Crystal & Symmetry & Case & Theory & Remark & Result & measured \\
\hline
CaPtF$_6$ & R$\bar{3}$ & Ga$_{\mathrm{Pt}}$, substitution level 1/4 & GGA-PBEsol & - & calculated largest energy gap near the Fermi level 2.652 eV; calculated electronic gap between occupied and empty levels 0.000 eV & - \\
Cs$_3$AgF$_4$ & Immm & neutral Va$_{\mathrm{Cs}}$ (8-fold site), supercell of 32 atoms & HSE & - & calculated largest energy gap near the Fermi level 3.136 eV; calculated electronic gap between occupied and empty levels 0.018 eV; M$_{tot}$ per cell 1 μ_B; largest atomic spin magnetic moment 0.305 μ_B & - \\
MgFeAlO$_4$ & Imma & - & TPSS & - & calculated largest energy gap near the Fermi level 1.518 eV; calculated electronic gap between occupied and empty levels 1.518 eV & - \\
Ga3Al5P2As6 & R3m & In substituting for Al (site 4 of 5), 1 in 15 & r²SCAN+D3(BJ) & - & calculated largest energy gap near the Fermi level 1.446 eV; calculated electronic gap between occupied and empty levels 1.446 eV & - \\
LiInSe$_2$ & I4$_1$/amd & Te$_{\mathrm{Se}}$, substitution level 1/16 & evGW0@r²SCAN & - & calculated largest energy gap near the Fermi level 0.907 eV; calculated electronic gap between occupied and empty levels 0.907 eV & undoped LiInSe2 (Pna21): band gap 2.86 eV \\
Na2LiTlCl6 & R3 & - & HSE & doubtful & calculated largest energy gap near the Fermi level 3.818 eV & - \\
ordered MoS0.5Se0.5Te & P1, #1 & I substituting for Se (ISe), 1 in 6 & HSE & - & calculated largest energy gap near the Fermi level 0.920 eV; calculated electronic gap between occupied and empty levels 0.000 eV & - \\
Pb$_7$S$_5$Se$_2$ & P$\bar{1}$ & neutral Pb$_{\mathrm{i}}$, supercell of 28 atoms & HSE & doubtful & calculated largest energy gap near the Fermi level 0.347 eV & - \\
spinel MgIn$_2$Se$_4$ & - & neutral Se$_{\mathrm{i}}$, supercell of 28 atoms & GW (G0W0 from r²SCAN) & - & calculated largest energy gap near the Fermi level 1.088 eV; calculated electronic gap between occupied and empty levels 1.088 eV & - \\
hexagonal perovskite Ba$_5$Nb$_4$O$_{15}$ & - & P$_{\mathrm{O}}$ (site 3 of 3), substitution level 1/15 & HSE & - & calculated largest energy gap near the Fermi level 0.640 eV; calculated electronic gap between occupied and empty levels 0.000 eV & undoped Ba5Nb4O15 (P-3m1): band gap 3.59 eV (powder, UV-vis diffuse reflectance) \\
Cs$_2$AcYS$_4$ & P2/m & - & r²SCAN & - & calculated largest energy gap near the Fermi level 2.711 eV; calculated electronic gap between occupied and empty levels 2.711 eV & - \\
alpha-NiMoO4 & C2/m & Au substituting for Mo (site 2 of 2), 1 in 4 & r²SCAN & doubtful & calculated largest energy gap near the Fermi level 0.447 eV & undoped NiMoO4 (C2/m): band gap 2.0 eV \\